Calculated properties

Al2W3O12 in Pbcn / r2SCAN+rVV10, corrected for spin-orbit coupling / ΔHf: -2.6 eV per atom
bowieite (dirhodium trisulfide) / BEEF-vdW / ΔHf: -0.4 eV per atom [lab value: formation enthalpy = -260 kJ/mol (298 K, thermochemical tables)]
BGSe in Pc, #7 / rVV10 / ΔHf: -0.8 eV per atom
Cu2O2Pb in C2/c, #15 / r2SCANh / ΔHf: -0.8 eV per atom
cubic Laves phase HfV2 / rev-vdW-DF2 / ΔHf: 0.0 eV per atom
Pb3Sc5 in P63/mcm, #193 / r2SCAN, corrected for spin-orbit coupling / ΔHf: -0.6 eV per atom [lab value: formation enthalpy = -490 kJ/mol, or -0.635 eV per atom (give or take 0.03, by direct synthesis calorimetry)]
α-Fe2O3 in R-3c / PBEsol / ΔHf: -1.3 eV per atom [lab value: formation enthalpy = -825 kJ/mol (dehydrated at 400 C)]
alpha-KHF2 in I4/mcm / HSEsol / ΔHf: -2.4 eV per atom [lab value: formation enthalpy = -920.1 kJ/mol (tetragonal, 298 K)]
CsCdInTe3 in C2/c / r2SCAN+rVV10, corrected for spin-orbit coupling / ΔHf: -0.8 eV per atom
bismuth selenide iodide in Pnma, #62 / r2SCANh / ΔHf: -0.5 eV per atom [lab value: formation enthalpy = -102.4 kJ/mol (powder, 298 K, EMF with an ionic-liquid electrolyte)]
Ni2TiSn in Fm-3m / r2SCAN+D4 / ΔHf: -0.4 eV per atom [lab value: formation enthalpy = -187 kJ/mol, or -0.485 eV/atom (298 K, direct reaction calorimetry)]
alpha-manganese monoarsenide in P63/mmc, #194 / HSEsol / ΔHf: -0.4 eV per atom [lab value: formation enthalpy = -56.91 kJ/mol (powder)]